Within BLYP, an isolated sheet of GaS₄Sb₃Te₂ (remark: doubtful) is found to have a CBM depth below vacuum of 4.1 eV.

Within HSE06@PBE, the (001) surface of calcium diiodide (CaI₂) (Pnnm) (9.1 Å thin film) is found to have a CBM depth below vacuum of 2.1 eV.

Within DFT-PBEsol, the (11-20) surface of BInSb₂ (P3m1) (8.1 Å thin film) is found to have a CBM depth below vacuum of 4.3 eV.

Within HSE06@PBE, an isolated sheet of cadmium dibromide (CdBr₂) is found to have a CBM depth below vacuum of 3.6 eV.

The (110) surface of cadmium(II) telluride (CdTe) (9.1 Å thin film) was studied in DFT-HSE06, where its CBM depth below vacuum equals 3.4 eV. Experiment gives CdTe (F-43m) an electron affinity of 4.28 eV.

The (100) surface of As₂Ga₂InP (I-4m2) (8.1 Å thin film) was studied in DFT-PBE, where its CBM depth below vacuum equals 4.0 eV.

Within DFT (LDA), the (010) surface of Ge₂SeSn₂Te₃ (Cm) (10.8 Å thin film) is found to have a CBM depth below vacuum of 4.4 eV.

The (110) surface of anatase-type ZrO2 (I41/amd) (7.1 Å film) was studied in DFT-PBE, where its CBM depth below vacuum equals 2.6 eV. When ZrO2 (phase not stated) is measured, the electron affinity is 2.07 eV.